Computed values

With HSE06, we obtain for In2CS in P3m1 a calculated min. direct gap of 0.560 eV.
With HSE06@PBE, we obtain for β-tridymite SiO2 in P6_3/mmc (+0.75% shear, axes [0001] and [1-100]) a calculated min. direct gap of 7.131 eV. Measurements on unstrained SiO2 (P42/mnm) find an optical gap of 8.75 eV (single crystal, 290 K, optical absorption threshold).
With GW (G0W0@PBE), we obtain for In2AlP2As in Imm2 (-3% uniaxial strain along [010]) a calculated min. direct gap of 1.653 eV.
Calculations on KH2PO3S in Cm with optB88-vdW yield a calculated min. direct gap of 4.652 eV.